DFT results

DFT-PBEsol gives β-NaS an atomic volume of 21.6 Å³ per atom. In the lab, NaS (R-3m) shows a volume of 26.23 Å³/atom (diffraction).
PBE0@PBE gives Ba2LaRuO6 (space group R-3) (at 10 GPa) a magnetic moment of 0.30 μB/atom.
GLLB-SC predicts that BeZn3S4 (space group P3m1) has a m<sub>h</sub>* (harmonic average over directions) of 0.535 m_e.
DFT (LDA) predicts that Zn5HgTe6 (space group P3m1) has a length of lattice vector a of 4.273 Å, a c lattice constant of 21.00 Å, a volumetric mass density of 6.466 g/cm^3 and a nearest-neighbor distance averaged over all atoms of 2.599 Å.